First-principles data

Crystal  Space group  System  Functional  Remark  Calculated band gap [eV]  measured
argutite (GeO₂)  -  (100) face, 4.4 Å thick  LDA  -  2.61  bulk GeO2 (rutile, P42/mnm): band gap 4.68 eV (10 K, optical absorption)
Pb₂P₂S₇  C2  (001) face, 21.8 Å thick  HSE06@PBE  -  2.79  -
Zr₅GaSn₃  P6₃/mcm  -  LDA  -  0.00  -
Ru  -  (101̄0) face, 14.1 Å thick  RPBE  -  0.00  bulk Ru (P63/mmc): band gap 0 eV (a metal, no gap)
ordered PbTe₀.₅Se₀.₅  -  2D slab  PBE0@PBE  -  1.89  -
wurtzite SnC  -  -  HSE06@PBE  -  1.74  -
GaP  -  -  r²SCAN  -  1.91  band gap 2.26 eV (approximate)
Si₃GeSn₂  Imm2  -  GLLB-SC  -  0.42  -
15R-ZnS  R3m  -  PBEsol  -  2.11  ZnS (phase not stated): band gap 3.6 eV (300 K)
NbW₂CrP₂  P4mm  (110) face, 9.0 Å thick  r²SCAN  doubtful  0.00  -
BAl₃N₄  Cm  -  HSE06@PBE  -  5.62  -
LaSbO₄  Pbcn  (010) face, 12.9 Å thick  HSE06@PBE  -  4.41  -
Nb₂CN  Pmmn  (001) face, 6.3 Å thick  PBE  -  0.00  -
NbWS₂Te₂  Pm  -  HSE06+D3(BJ)  -  0.00  -
ordered PbS₀.₆Se₀.₂Te₀.₂  R3m  (112̄0) face, 8.6 Å thick  r²SCAN  -  1.45  -
CrAs  Pnma  (010) face, 3.6 Å thick  PBE  -  0.00  bulk CrAs (MnP type, Pnma): band gap 0 eV (a metal, no gap)
GaAl₂As₃  P3m1  -  HSE06@PBE  -  1.91  -
GeBi2Te4  R-3m  sheet, 2 layers  rev-vdW-DF2  -  0.62  bulk GeBi2Te4 (R-3m): band gap 0.18 eV
β-cristobalite SiO₂  I4̄2d  -  HSE06  -  7.61  SiO2 (amorphous, fused silica): band gap 9.0 eV (298 K)
ceria (CeO₂)  Fm3̄m  -  r²SCAN  -  2.16  band gap 3.2 eV (cubic)
ordered BaTe₀.₇₅S₀.₂₅  Pm3̄m  -  PBE0@PBE  -  2.99  -
Cd3HgTeS3  Cm  -  HSE06  -  1.03  -
B₃Sb₂As  Imm2  (100) face, 7.2 Å thick  PBE0@PBE  -  1.74  -
InGaAl2N4  P3m1  (11-20) surface, 4.9 Å film  AM05  -  1.04  -
Ga₃P₂Sb  Imm2  -  PBE  -  0.75  Ga3P2Sb (alloy, F-43m): band gap 1.65 eV (film)
ordered W₀.₅Mo₀.₅Si₂  Cmmm  -  WC  -  0.00  -
ScAlN2  P3m1  (11-20) surface, 8.3 Å film  PBE  -  2.27  -
GeSb₂Te₄  R3m  2D slab, 2L  HSE06  doubtful: the gap is so narrow that the bands may be crossed or inverted  0.07  -
Li₂AgSn  F4̄3m  (110) face, 9.3 Å thick  PBE  -  0.00  -
hexagonal La₂O₃  -  (001) face, 12.1 Å thick  HSE06  -  5.34  bulk La2O3 (P-3m1): band gap 5.5 eV
CdO  F-43m  -  HSE06  -  1.01  CdO (Fm-3m): optical gap 2.3 eV (direct)
CuAu-ordered Ga₀.₅Al₀.₅As  -  -  GW (G0W0 from PBEsol)  -  1.67  -